DFT results

crystal & symmetry & functional & volume [Å³/atom] & expt. \\
\hline
Al3NaGe2O9 & P-3 & r2SCAN & 9.5 & - \\
Hg2S2O6 & R-3 & r2SCAN & 19.1 & - \\
BaMn2Bi2 & Pnma & r2SCAN+rVV10 & 30.2 & - \\
GaSi8P & R3m & r2SCAN & 20.2 & - \\
TlSe-type InTlTe2 & - & r2SCAN & 34.1 & volume 32.28 Å³/atom (diffraction) \\
VZrKF7 & Pnna & r2SCAN+U & 14.0 & volume 14.17 Å³/atom (diffraction) \\
AlPtLa & P4/nmm & r2SCAN & 22.2 & - \\
BaLi2Si & Pmmn & r2SCAN & 24.8 & volume 25.00 Å³/atom (diffraction) \\
GeSiO4 & P3121 & PBE & 13.8 & - \\
RhRuLaP2 & P4/nmm & r2SCAN & 17.9 & - \\
NaMnBi & P4/nmm & r2SCAN & 26.3 & - \\
Ti3Ru3Rh2Ge2 & P4/nmm & r2SCAN & 14.1 & - \\
LaC6 & P6/mmm & r2SCAN & 11.2 & - \\
RbTlS2O8 & R32 & r2SCAN & 15.0 & - \\
Na3Fe4O8 & R-3m & r2SCAN & 11.1 & - \\
Mn2SiTe4 & Pccm & r2SCAN+rVV10 & 31.3 & - \\